Compound; Space group; System; measured; Theory; Result
Pt2CuAl; P4/mmm; -; -; GGA-PBEsol; "a-axis length 3.944 Å; c 3.500 Å; mass density 14.66 g/cc; mean nearest-neighbour distance 2.636 Å; shortest Cu–neighbor distance in the first coordination shell 2.636 Å; longest Cu–neighbour distance in the first coordination sphere 2.789 Å"
V2Ni; Fm-3m; at 6 GPa; -; GGA-PBE; "a-axis length 5.521 Å; mass density 6.339 g/cc; mean nearest-neighbour distance 2.390 Å; shortest V–neighbor distance in the first coordination shell 2.390 Å; longest V–neighbour distance in the first coordination sphere 2.390 Å; volume strain εV -3.485 %"
CdZn₃S₂Se₂; #156; at 6 GPa; -; GGA-PBE; "a-axis length 3.889 Å; c 13.01 Å; mass density 5.171 g/cc; mean nearest-neighbour distance 2.372 Å; shortest Cd–neighbor distance in the first coordination shell 2.472 Å; longest Cd–neighbour distance in the first coordination sphere 2.549 Å"
Bi₂O₂Se; #139; +0.8% biaxial strain in the (001) plane; unstrained Bi2O2Se (tetragonal layered, I4/mmm): a = 3.88, c = 12.16 Å; GGA-PBEsol; "a-axis length 3.905 Å; c 12.08 Å; mass density 9.538 g/cc; mean nearest-neighbour distance 2.512 Å; shortest Bi–neighbor distance in the first coordination shell 2.321 Å; longest Bi–neighbour distance in the first coordination sphere 2.321 Å"